First-principles data

Formula	Space group	Case	Functional	Remark	IP [eV]	experiment
Cs3Rb2I5	C2/m	(100) surface, 22.9 Å film	LDA	-	4.9	-
(100) monoclinic Cs2CdAsH surface	P21/m, No. 11	14.5 Å thick film	HSE06	-	2.4	-
(10-10) rhombohedral MnPtF6 surface	R-3, No. 148	4.5 Å thick film	PBEsol	not the ground state	7.1	-
(11-20) trigonal BaMnWO6 surface	P312, No. 149	10.2 Å thick film	r²SCAN	-	5.9	-
YVO3	Pnma	(001) surface, 5.2 Å film	HSE12s	doubtful: this k-mesh is coarse for a metal	5.5	-
Sc2Se2Te	Immm	(100) surface, 5.9 Å film	HSE06	-	5.1	-
PbSbO2I	-	(110)-cut slab, slab thickness of about 11 Å, surface indexed in the ordered cell	PBEsol	-	5.9	-
(001) monoclinic VSi2O6 surface	C2/c, No. 15	5.0 Å thick film	HSE06	-	7.5	-
(010) monoclinic CaWO4 surface	P2/c, No. 13	17.3 Å thick film	revTPSS	-	6.9	-
Pb2Sn2SeTe3	C2/m	(100) surface, 14.5 Å film	HSE06	-	5.2	-
(010) orthorhombic SrHOI surface	Pnma, No. 62	10.5 Å thick film	HISS	-	6.2	-
SnS	I4/m	(100) surface, 11.1 Å film	r²SCAN	-	5.4	SnS (Pnma): ionisation energy 4.71 eV (single crystal, (100) face, XPS valence band edge and secondary electron cutoff)
(110) tetragonal CsAuC2 surface	P4/mmm, No. 123	16.7 Å thick film	optB88-vdW	-	4.7	-
(100) orthorhombic LuFeO3 surface	-	8.3 Å thick film	HSE12s	-	6.6	-
(10-10) rhombohedral Rb2MnHgCl6 surface	R-3, No. 148	8.4 Å thick film	HSE06	not the ground state	6.5	-
Te2As2S	P-1	sheet, 2 layers	HSE06+D3(BJ)	-	5.5	-
CaPtAs	Pmc21	(110) surface, 7.8 Å film	vdW-DF2	-	3.5	-
(100) orthorhombic CdHg2STe2 surface	Imm2, No. 44	6.7 Å thick film	HISS+SOC	-	5.6	-
monoclinic NpSeO5	P21/m, No. 11	2D sheet, 1L	rVV10	doubtful: the cells may be in different spin or electronic states, so their differences needn't come from the stated change	6.1	-
(001) cubic PtS2 surface	Fd-3m, No. 227	12.5 Å thick film	r²SCAN	-	5.7	-
PtSSe	C2/m	sheet, 1 layer	rVV10	-	6.0	-
SrN6	Fddd	(010) surface, 5.7 Å film	HSE06	-	6.6	-
(010) monoclinic ZrSnO4 surface	C2/c, No. 15	10.6 Å thick film	LDA	-	8.0	-
(100) orthorhombic BaMgS2 surface	Pnma, No. 62	7.1 Å thick film	PBEsol	-	5.1	-
(10-10) trigonal Cs2SnCl6 surface	P-3m1, No. 164	12.5 Å thick film	HSE06	-	7.2	-
(001) CaCO3-IIIb surface	-	12.4 Å thick film	HSE06	-	7.0	-
(100) tetragonal Pb4GeSe5 surface	I4, No. 79	9.5 Å thick film	r²SCAN	-	4.8	-
(010) orthorhombic BaSr2FeO5 surface	Immm, No. 71	5.8 Å thick film	r²SCAN	-	5.1	-
(11-20) trigonal GaAl3N3As surface	P3m1, No. 156	8.2 Å thick film	v2-sregTM	-	4.3	-
YSI	-	Se substituting for S in a sheet, 1 in 12	LDA	-	6.8	-
(010) monoclinic TiWO5 surface	Cm, No. 8	5.7 Å thick film	PBEsol	-	7.0	-
NiS2	P21/c	sheet, 1 layer	optB88-vdW	-	5.5	-